With r2SCAN+rVV10, we obtain for AlNa2F5 (space group P4/mmm, no. 123) a volumetric mass density of 2.70 g/cm³ and a cohesive energy per atom of 4.70 eV atom⁻¹. With HSE06, we obtain for NbSBr (space group I-4m2) a calculated Eg (direct) of 0.73 eV. Calculations on InZn2Ir2 (space group P-3m1, no. 164) with r2SCAN yield a magnetization M of 0.0 Bohr magnetons per atom. With r2SCAN, we obtain for GaCoFeTi (space group F-43m, no. 216) a volumetric mass density of 8.09 g/cm³, an energy above the convex hull of competing phases of 33 meV atom⁻¹ and a cohesive energy per atom of 4.58 eV atom⁻¹. With r2SCAN+U+rVV10, we obtain for MoMn2O4 (space group C2/c, no. 15) a largest atomic magnetic moment of 4.13 μ_B, a Js of 0.00 T and an energy by which FM order is favored over the best competing order of -52 meV per magnetic atom. Calculations on KLiSO4 (space group P63) with HSE06 yield a magnetization M of 0.0 Bohr magnetons per atom. With HSE06, we obtain for NbIBr3 (space group C2, no. 5) a calculated Eg (direct) of 1.32 eV. Calculations on CoRbO2 (space group P4_12_12, no. 92) with r2SCAN+U yield a magnetization M of 0.0 Bohr magnetons per atom. Calculations on CmTlPb2Po4 (space group I4/mmm, no. 139) with r2SCAN yield a largest atomic magnetic moment of 6.89 μ_B, a Js of 0.00 T and an energy by which FM order is favored over the best competing order of -4 meV per magnetic atom. With r2SCAN, we obtain for Pt3Ba2K2 (space group I2_13, no. 199) an enthalpy of formation of -0.4 eV atom⁻¹. With r2SCAN+rVV10, we obtain for AgBa2O2Cl (space group R-3m, no. 166) a magnetization M of 0.0 Bohr magnetons per atom. Calculations on SrSO4·H2O (space group P3_2, no. 145) (start: r²SCAN) with G0W0 from r2SCAN yield a lowest direct QP gap from one-shot GW starting from r2SCAN of 9.45 eV and a direct QP gap minus fundamental QP gap (G_0W_0 from r2SCAN) of 0.00 eV. Calculations on GdNaSe2 (space group R-3m, no. 166) with r2SCAN+rVV10 yield an average volume per atom of 26 Å³ per atom. Calculations on CdAg2BaSb2 (space group R-3m, no. 166) with r2SCAN+rVV10 yield an enthalpy of formation of -0.5 eV atom⁻¹. Calculations on AuRbBr3Cl (space group C2, no. 5) with r2SCAN+rVV10 yield a magnetization M of 0.0 Bohr magnetons per atom. With r2SCAN, we obtain for YbAuBi (space group F-43m) (no spin) an average volume per atom of 27 Å³ per atom. In the lab, YbAuBi (F-43m) shows a volume of 26.74 Å³/atom (diffraction).